compound, space group, case, theory, remark, result, expt.
tetragonal ZnAu3Ag2, "P4/mmm, no. 123", -, DFT (PBEsol), -, density of states within about 0.2 eV of the Fermi energy 0.275 states/eV per atom; modulus of rigidity (Hill average) 31.82 GPa; E_Hill 88.96 GPa; C11 194.3 GPa; C12 109.6 GPa; C13 133.2 GPa, -
tetragonal SnRhIrHf, "I-4m2, no. 119", -, rSCAN, -, density of states within about 0.2 eV of the Fermi energy 0.283 states/eV per atom; Fermi-surface average of v_F 2.799 10⁵ m/s, -
orthorhombic Zr2HfLu, "Cmmm, no. 65", in the ScHfZr2 lattice, HSE12s, -, density of states within about 0.2 eV of the Fermi energy 1.140 states/eV per atom; Fermi-surface average of v_F 4.145 10⁵ m/s, -
Y3AgZn2, P-3m1, -, DFT (PBEsol), -, density of states within about 0.2 eV of the Fermi energy 1.013 states/eV per atom; orientationally averaged unscreened plasma frequency 3.175 eV; Drude plasma frequency for light polarized in the basal plane 3.421 eV; Drude ħω_p (c-axis component) 2.615 eV; orientation-averaged ρλ product 17.25 10⁻¹⁶ Ω m²; (ρλ)_ab 15.17 10⁻¹⁶ Ω m², -
orthorhombic AlWTa, "Fmm2, no. 42", -, SOGGA, -, density of states within about 0.2 eV of the Fermi energy 0.460 states/eV per atom, -
rhombohedral Zn2Au2Pd, "R-3m, no. 166", at 3 gigapascals, vdW-DF-cx, -, density of states within about 0.2 eV of the Fermi energy 0.218 states/eV per atom, -
tetragonal Au2Mn, "I4/mmm, no. 139", -, r2SCAN+rVV10, -, density of states within about 0.2 eV of the Fermi energy 0.305 states/eV per atom; Fermi-surface average of v_F 8.902 10⁵ m/s; near-E_F spin polarization -9.00 %; maximum site-projected spin moment 4.193 Bohr magnetons, "ordered moment 3.6 μB (powder, for Mn, 0 K, neutron diffraction)"
tetragonal PbTe3, "P4/mmm, no. 123", -, DFT-LDA, "doubtful: the k-mesh, or the interpolation on it, may be too coarse", density of states within about 0.2 eV of the Fermi energy 0.436 states/eV per atom; Fermi-surface average of v_F 10.65 10⁵ m/s, -
Sr2Mg2Ag2Si3Ge, C2, -, DFT (PBEsol), -, "density of states within about 0.2 eV of the Fermi energy 0.227 states/eV per atom; modulus of rigidity (Hill average) 46.13 GPa; E_Hill 112.1 GPa; VRH Poisson's ratio 0.215; longitudinal sound velocity v_l (polycrystalline) 5.153 km s⁻¹; speed of sound (shear waves, polycrystal) 3.105 km s⁻¹", -
cubic InCuPtMg, "F-43m, no. 216", -, MS2, -, density of states within about 0.2 eV of the Fermi energy 0.292 states/eV per atom; Fermi-surface average of v_F 11.37 10⁵ m/s, -
cubic LaAg2Ca, "Fm-3m, no. 225", -, r2SCAN meta-GGA, -, density of states within about 0.2 eV of the Fermi energy 0.740 states/eV per atom; Fermi-surface average of v_F 4.577 10⁵ m/s; modulus of rigidity (Hill average) 20.03 GPa; E_Hill 52.99 GPa; C11 72.06 GPa; C12 38.87 GPa, -
tetragonal InCdCa2, "P4/mmm, no. 123", -, LAK, -, density of states within about 0.2 eV of the Fermi energy 0.497 states/eV per atom; Fermi-surface average of v_F 6.638 10⁵ m/s, -
Pd2PtIn3, P-3m1, -, BEEF-vdW, -, density of states within about 0.2 eV of the Fermi energy 0.400 states/eV per atom, -
orthorhombic IrRu5Nb2, "Amm2, no. 38", -, r2SCAN meta-GGA, -, density of states within about 0.2 eV of the Fermi energy 1.234 states/eV per atom, -
cubic AgCu2Ru, "F-43m, no. 216", -, LDA (VWN), -, density of states within about 0.2 eV of the Fermi energy 1.285 states/eV per atom; Fermi-surface average of v_F 1.409 10⁵ m/s; near-E_F spin polarization -68.01 %; maximum site-projected spin moment 0.955 Bohr magnetons, -
tetragonal RhLa2CaBa, "P4/mmm, no. 123", -, optB88-vdW, -, density of states within about 0.2 eV of the Fermi energy 1.128 states/eV per atom; modulus of rigidity (Hill average) 17.37 GPa; E_Hill 45.35 GPa; C11 73.97 GPa; C12 25.54 GPa; C13 21.33 GPa, -
orthorhombic Al2In2N3Sb, "Pmm2, no. 25", -, TM, -, density of states within about 0.2 eV of the Fermi energy 0.196 states/eV per atom, -
tetragonal Rh2Ru4MoTa, "P4/mmm, no. 123", -, r2SCAN meta-GGA, -, density of states within about 0.2 eV of the Fermi energy 0.839 states/eV per atom, -
anti-CdI2-type dititanium monoxide, -, -1% [1-100] uniaxial strain, r2SCAN meta-GGA, -, density of states within about 0.2 eV of the Fermi energy 0.327 states/eV per atom; Fermi-surface average of v_F 4.206 10⁵ m/s; energy relative to the unstrained structure 1.154 meV atom⁻¹; uniaxial stress σ (positive in tension) -2.977 GPa, -
orthorhombic BiAu, "Cmcm, no. 63", -, DFT-LDA, -, density of states within about 0.2 eV of the Fermi energy 0.434 states/eV per atom; Fermi-surface average of v_F 8.270 10⁵ m/s, -
hexagonal Al2Sr, "P6/mmm, no. 191", -, DFT-LDA, -, density of states within about 0.2 eV of the Fermi energy 0.525 states/eV per atom; Fermi-surface average of v_F 6.319 10⁵ m/s, -
trigonal Nb2TaHfC2, "P3m1, no. 156", -, WC, -, density of states within about 0.2 eV of the Fermi energy 0.680 states/eV per atom, -
fluorite-type CuAl2, -, -, TM, -, density of states within about 0.2 eV of the Fermi energy 0.280 states/eV per atom; Fermi-surface average of v_F 11.32 10⁵ m/s; ΔE (vs. I4/mcm phase) 47.54 meV atom⁻¹, -
tetragonal W2Si, "I4/mcm, no. 140", -, r2SCAN meta-GGA, -, density of states within about 0.2 eV of the Fermi energy 0.562 states/eV per atom; orientationally averaged unscreened plasma frequency 5.635 eV; Drude plasma frequency for light polarized in the basal plane 4.853 eV; Drude ħω_p (c-axis component) 6.939 eV; orientation-averaged ρλ product 9.512 10⁻¹⁶ Ω m²; (ρλ)_ab 12.69 10⁻¹⁶ Ω m², -
monoclinic TaZrC, "P21/m, no. 11", -, optB88-vdW, -, density of states within about 0.2 eV of the Fermi energy 0.781 states/eV per atom, -
hexagonal Y2C (yttrium hypocarbide), "P63/mmc, no. 194", -, DFT (PBEsol), -, density of states within about 0.2 eV of the Fermi energy 1.020 states/eV per atom; ΔE (vs. R-3m phase) 36.88 meV atom⁻¹, -
cubic AlZnMgEu, "F-43m, no. 216", at 1.5 gigapascals, PBEsol+SOC, -, density of states within about 0.2 eV of the Fermi energy 0.967 states/eV per atom; maximum site-projected spin moment 6.431 Bohr magnetons; maximum absolute m_orb over all atomic sites 0.361 Bohr magnetons, -
trigonal PtRhCaO6, "P312, no. 149", -, PBEsol+SOC, -, density of states within about 0.2 eV of the Fermi energy 0.503 states/eV per atom; maximum site-projected spin moment 0.908 Bohr magnetons; maximum absolute m_orb over all atomic sites 0.082 Bohr magnetons, -
WCuNi2, I-4m2, -, r2SCAN meta-GGA, -, density of states within about 0.2 eV of the Fermi energy 0.848 states/eV per atom; Fermi-surface average of v_F 2.329 10⁵ m/s; orientationally averaged unscreened plasma frequency 3.806 eV; Drude plasma frequency for light polarized in the basal plane 4.476 eV; Drude ħω_p (c-axis component) 1.840 eV; orientation-averaged ρλ product 10.65 10⁻¹⁶ Ω m², -
Li2CrO2, P-3m1, -, r2SCAN+rVV10, not the ground state, density of states within about 0.2 eV of the Fermi energy 0.240 states/eV per atom; near-E_F spin polarization 66.36 %; maximum site-projected spin moment 2.595 Bohr magnetons, -
cubic GaAgZnCa, "F-43m, no. 216", -, HSE06 hybrid DFT, -, density of states within about 0.2 eV of the Fermi energy 0.331 states/eV per atom; Fermi-surface average of v_F 8.900 10⁵ m/s, -
tetragonal LaAlGe (lanthanum aluminum germanide), "I41md, no. 109", -, vdW-DF2, -, density of states within about 0.2 eV of the Fermi energy 0.199 states/eV per atom, -